DFT results

- CdZn₂S₃ (P3m1, no. 156), biaxially strained by +0.8% in the (0001) plane: DFT-PBEsol computed E_gap 1.4 eV
- WVSeTe₃ (P3m1, no. 156): DFT (LDA) magnetization M 0.1 μ_B/atom
- NbWAl₁₀ (R3̄, no. 148), +2% [0001] uniaxial strain: DFT-PBEsol density of states within about 0.4 eV of the Fermi energy 0.237 states/eV per atom, strain energy 4.644 meV per atom, uniaxial stress (tension positive) 4.698 GPa
- Hf₂TiSiO₈ (I4̄m2, no. 119), +1.2% [110]/[001] shear strain: DFT-PBEsol lowest zone-center optical phonon frequency (negative if imaginary) 112.1 cm-1, mean electronic dielectric constant ε∞ 4.508, polarization-averaged long-wavelength refractive index 2.123
- Li2TaNbO6 (R3), +3.6% shear strain between [0001] and [1-100]: HSE06@PBE computed E_gap 6.0 eV
- ordered Mo₀.₅W₀.₅O₃ (P4mm, no. 99), +2.25% equibiaxial strain in (001), other strain components zero: HSE06@PBE computed min. direct gap 1.756 eV
- Nb₂O₅ (I4/mmm, no. 139): DFT-r2SCAN formation energy from the elements -2.7 eV atom⁻¹; vs lab value: Nb2O5 (phase not stated): formation enthalpy = -1905 kJ/mol (298 K)
- NbTi4N5 (R-3m): DFT-r2SCAN volumetric mass density 6.049 g/cm³, mean nearest-neighbor separation 2.122 angstrom, length of lattice vector a 3.007 angstrom, unit-cell edge length c 37.28 angstrom, ⟨dNN⟩ (Nb site, 6-fold coordination) 2.210 angstrom
- LiSbS₂ (C2/c, no. 15): DFT-r2SCAN formation energy from the elements -0.8 eV atom⁻¹
- AlGaS₃ (R32, no. 155): DFT-PBEsol lowest zone-center optical phonon frequency (negative if imaginary) 99.65 cm-1
- Co3Ga2Sn2 (Cm): SevenNet-l3i5 (machine-learned potential) lowest zone-center optical phonon frequency (negative if imaginary) 79.46 cm-1
- GeSi₂C₂ (R3m, no. 160): rev-vdW-DF2 formation energy from the elements 0.6 eV atom⁻¹
- Mn₃RuGe₄ (R3, no. 146), at 4 gigapascals: DFT-PBE magnetization M 0.9 μ_B/atom
- LaBiAl₂O₆ (R32, no. 155), biaxially strained by -1.5% in the (0001) plane: DFT-PBE cell volume per atom 11 Å³/atom
- CdAl2S4 (Fd-3m), on the lattice of ZnAl2S4: HSE06@PBE computed E_gap 3.5 eV; vs lab value: unstrained CdAl2S4 (I-4): band gap = 3.82 eV (single crystal, 295 K, transmittance and reflectance)
- Ti₄TaC₅ (I4/mmm, no. 139): DFT-PBEsol cell volume per atom 10 Å³/atom
- CeC3O6H3 (R3m), +2% biaxial strain in the (0001) plane, other dimensions held: MACE-MPA-0 (machine-learned potential) strain energy 3.842 meV per atom, mean in-plane stress σ∥ (positive = tensile) 2.742 GPa
- ZrGeO₄ (P4̄2₁m, no. 113): rigid-ion Morse (force field) bulk elastic modulus 266 GPa; vs lab value: ZrGeO4 (I41/a): bulk modulus = 238 GPa
- Sn₅MgO₆ (P4mm, no. 99), +2.25% equibiaxial strain in (001), other strain components zero: HSE06@PBE computed min. direct gap 2.097 eV
- Sc₂GaAlO₆ (R3, no. 146), biaxially strained by -1.5% in the (0001) plane: HSEsol computed min. direct gap 6.453 eV
- SiC (P6₃/mmc, no. 194): revPBE (remark: doubtful: it includes the strain energy of another functional's geometry) relative energy E_rel (reference: P3m1 structure) 794.2 meV per atom
- ordered Sn₀.₅Ge₀.₅O₂ (P2₁/c, no. 14), biaxially strained by +1.5% in the (100) plane: HSE06@PBE computed E_gap 2.3 eV
- Ta2Re2S7Se (P3m1): PBE+D3(BJ) magnetization M 0.0 μ_B/atom
- monoclinic ZrO2 (P21/c): DFT-PBE electron effective mass 1.43 m0